{"formula": "AlCu4Co3", "sg": "#156", "xc": "DFT (PBEsol)", "unit-cell parameter a [Å]": 2.534, "lattice parameter c [Å]": 16.40, "mass density [g/cc]": 8.337, "avg. NN distance r_NN [Å]": 2.484}
{"formula": "CrNb4TaN6", "sg": "#156", "case": "+1.6% uniaxial strain along [11-20]", "xc": "DFT (r2SCAN)", "calculated E_g [eV]": 0.00}
{"formula": "epsilon-titanium(II) hydride", "case": "-0.5% biaxial strain in the (110) plane", "xc": "revPBE", "average volume per atom [Å^3/atom]": 7.3, "experimental value": "unstrained TiH2 (I4/mmm): volume = 7.25 Å³/atom (diffraction)"}
{"formula": "Si5C4Sn", "sg": "#160", "xc": "revTPSS", "remark": "doubtful: it includes the strain energy of another functional's geometry", "heat of formation [eV atom⁻¹]": 0.76}
{"formula": "Ag6InSn", "sg": "P4/mmm", "xc": "DFT-LDA", "remark": "doubtful", "mean density of states in a window of roughly ±0.2 eV centred on E_F [states/eV per atom]": 0.347}
{"formula": "NbMoN2", "sg": "#187", "xc": "PET-OMAD-S (machine-learned potential)", "wavenumber of the lowest-lying optical phonon at the Brillouin zone centre (negative if imaginary) [1/cm]": 175.8}
{"formula": "Zn2TeSe", "sg": "P3m1", "xc": "DFT (r2SCAN)", "mass density [g/cc]": 5.458, "avg. NN distance r_NN [Å]": 2.519, "unit-cell parameter a [Å]": 4.169, "lattice parameter c [Å]": 13.63, "average Te-site bond length (4 nearest neighbors) [Å]": 2.608}
{"formula": "α-gallium(III) phosphate", "case": "at 16 GPa", "xc": "DFT-LDA", "calculated smallest direct gap [eV]": 5.202, "experimental value": "GaPO4 (P3121) at ambient pressure: band gap = 7.1 eV"}
{"formula": "HfFe2BaO6", "sg": "#167", "xc": "PBE+U", "unit-cell parameter a [Å]": 5.348, "lattice parameter c [Å]": 37.72}
{"formula": "ScInN2", "sg": "P3m1", "case": "+1.5% biaxial strain in the (0001) plane", "xc": "B3LYP", "calculated smallest direct gap [eV]": 2.895}
{"formula": "WTiO5", "sg": "#107", "xc": "DFT-LDA", "heat of formation [eV atom⁻¹]": -2.73}
{"formula": "Al4TeSeS2", "sg": "#156", "case": "+1.5% biaxial strain in the (0001) plane", "xc": "DFT (PBE)", "remark": "doubtful: it includes the strain energy of another functional's geometry", "E_strain [meV atom⁻¹]": -2.561}